Calculated properties

formula & symmetry & case & functional & calculated energy gap [eV] & experimental value \\
\hline
Ba2InO3Br & P4/nmm & (100) surface, 8.5 Å film & N12-SX & 2.57 & - \\
LiBC(11$\bar{2}$0) surface & P6$_{3}$/mmc & thickness t = 6.9 Å & HSE06@PBE & 1.73 & - \\
MgTi4InN2 & P-6m2 & (11-20) surface, 6.1 Å film & PBEsol & 0.00 & - \\
Ta2MoGa & P4/mmm & (110) surface, 7.0 Å film & r²SCAN+SOC & 0.00 & - \\
ZnGa$_{2}$PoTe$_{3}$ & Cm & - & PBEsol & 0.29 & - \\
Ba$_{4}$Rh$_{2}$AgAuN$_{2}$ & I4/mmm & - & mBEEF & 0.00 & - \\
AuNiBi$_{2}$(10$\bar{1}$0) surface & P$\bar{3}$m1 & thickness t = 11.3 Å & HSE06 & 0.00 & - \\
Rh$_{4}$CuNiAl$_{6}$ & C2/m & - & HISS & 0.00 & - \\
SrNi$_{2}$Ga$_{2}$ & - & (101)-oriented slab, about 12 Å thick, orientation given in the ordered crystal's axes, with aluminum in place of the outermost gallium & HISS+SOC & 0.00 & - \\
Zr$_{2}$GaN(11$\bar{2}$0) surface & R3m & thickness t = 4.8 Å & HISS & 0.00 & - \\
LaTiSb2 & P4/nmm & (100) surface, 12.7 Å film & HSEsol & 0.00 & - \\
MgTaRh$_{2}$ & P4/mmm & - & r2SCAN & 0.00 & - \\
SrAu$_{2}$Zn$_{2}$(100) surface & I4/mmm & thickness t = 8.4 Å & HSE06 & 0.00 & - \\
tetragonal AgInS$_{2}$ & - & - & M06-SX & 1.72 & band gap 1.9 eV (chalcopyrite) \\
Hg$_{2}$Zn$_{2}$SeTe$_{3}$(11$\bar{2}$0) surface & P3m1 & thickness t = 10.9 Å & HSE06 & 1.54 & - \\
MgZn$_{3}$O$_{4}$ & P2$_{1}$/m & - & EV93 & 1.86 & Mg0.25Zn0.75O (alloy, wurtzite, P63mc): band gap 3.8 eV (film, 300 K, optical absorption) \\
α-V$_{2}$O$_{5}$(100) surface & Pmmn & thickness t = 8.8 Å & PBEsol & 1.47 & bulk V2O5 (Pmmn): band gap 2.23 eV \\
Ba3Al2Ge2 & Immm & - & PBEsol & 0.00 & - \\
RbHgSbSe$_{3}$ & P2$_{1}$/c & - & HSE06 & 1.83 & band gap 1.7 eV (powder, diffuse reflectance) \\
Ti2Co8CuNi & P-4m2 & - & PBEsol & 0.00 & - \\
Na$_{2}$TiO$_{3}$(001) surface & C2/c & thickness t = 5.0 Å & r2SCAN & 4.02 & - \\
RhPd$_{2}$Cu$_{5}$(100) surface & I4/mmm & thickness t = 5.7 Å & LDA & 0.00 & - \\
Cs$_{2}$AgNbS$_{4}$ & Fddd & - & LDA & 2.20 & - \\
La$_{2}$Zr$_{2}$O$_{5}$Te$_{2}$(101) surface & I4/mmm & thickness t = 8.1 Å & HISS & 1.90 & - \\
Y$_{2}$SSe$_{2}$(010) surface & Immm & thickness t = 11.2 Å & HSE06 & 2.26 & - \\
MgCuAs(11$\bar{2}$0) surface & P3m1 & thickness t = 4.1 Å & HSE12s & 1.27 & - \\
VP2S6 & R3 & - & sX-LDA & 0.00 & - \\
V3Al & Cmmm & (010) surface, 4.2 Å film & PBEsol & 0.00 & bulk V3Al (phase not stated): band gap 0 eV (a metal, no gap) \\
RhGa$_{4}$(101) surface & P$\bar{4}$2$_{1}$c & thickness t = 7.9 Å & HSE06 & 0.00 & - \\
Ag$_{5}$PdAl$_{9}$ & R3 & - & r²SCAN+SOC & 0.00 & - \\
ZrTiAs$_{2}$Te$_{2}$ & Imm2 & - & HISS & 0.00 & - \\
BaMgGe & P2$_{1}$3 & - & HSE06 & 0.81 & - \\